Calculated properties

Compound	Symmetry	Method	Remark	Highest zone-center phonon [cm-1]	measured
Mg(NO3)2	Pa-3	r2SCAN	without LO-TO splitting	1505	-
K1 P1 Zn1	P63/mmc	r2SCAN	without LO-TO splitting	323	-
Ag3 Cs1 Gd2 Te5	Cmcm	r2SCAN+rVV10	without LO-TO splitting	151	-
Ba1 P1	P-62m	r2SCAN+rVV10	without LO-TO splitting	437	-
BeSeO3·H2O	P212121	r2SCAN	without LO-TO splitting	3374	-
Al1 Cu1 Y1	P-62m	r2SCAN	without LO-TO splitting	284	-
Cu2 Mg1 Sn1 Te4	P-42m	r2SCAN+rVV10	without LO-TO splitting	287	-
Bi2Cu(SeO3)4	P21/c	r2SCAN	without LO-TO splitting	830	-
C8H10CoN4O6S2	P-1	r2SCAN+rVV10	without LO-TO splitting	3493	-
Au1 Cu1 In2 S4	Fmm2	r2SCAN	without LO-TO splitting	352	-
CsC4O2N2H3S	C2/m	r2SCAN	without LO-TO splitting	3214	-
MnPtSe4	C2/m	r2SCAN+rVV10	without LO-TO splitting	279	-
LaSeF (lanthanum fluoride selenide)	P63/mmc	r2SCAN	without LO-TO splitting	300	-
Bi2 La2 O12 Ti3	Fmm2	r2SCAN	without LO-TO splitting	843	-
Bi1 O5 Y2	P21/c	r2SCAN	has imaginary modes; without LO-TO splitting	619	-
Na5 O6 Re1	C2/m	r2SCAN	without LO-TO splitting	772	-
Ruddlesden-Popper Sr2CoO4	-	r2SCAN+U	has imaginary modes; without LO-TO splitting	541	-
Ba1 Se4 Y2	Cmcm	r2SCAN+rVV10	without LO-TO splitting	232	-
antiperovskite Mn3SnN	Pm-3m	r2SCAN	without LO-TO splitting	508	-
Cr2 La1 Mo2 O12 Sr3	Pm	r2SCAN+U	has imaginary modes; without LO-TO splitting	804	-
Al1 La1 Te2	Pm	r2SCAN+rVV10	without LO-TO splitting	284	-
ordered CaHf0.5Ti0.5N2	P2/m	r2SCAN	has imaginary modes; without LO-TO splitting	674	-
Cr1 Cs2 F6	Fm-3m	r2SCAN+U	without LO-TO splitting	604	-
AuAsF6	Ia-3	r2SCAN	has imaginary modes; without LO-TO splitting	663	-
CaSO3	P21/c	r2SCAN	without LO-TO splitting	1011	-
spinel MgGa2O4	Fd-3m	r2SCAN	without LO-TO splitting	703	MgGa2O4 (alloy, Fd-3m): highest zone-centre phonon = 744 cm⁻¹ (Raman)
Ca2 Sb2 Sr1	P-3m1	r2SCAN+rVV10	without LO-TO splitting	196	-
YBi2FeO6	R3	r2SCAN+U	without LO-TO splitting	635	-
Ba1 Ir1 O6 Ru1	P312	r2SCAN	without LO-TO splitting	664	-
C8H8Cl2CoN2S2	C2/c	r2SCAN+rVV10	without LO-TO splitting	3489	-
Hf1 Mg1 N2	R-3m	r2SCAN	without LO-TO splitting	661	-
Bi3Mn4O12(NO3) (bismuth manganese oxynitrate)	P312	r2SCAN+U+rVV10	without LO-TO splitting	1376	-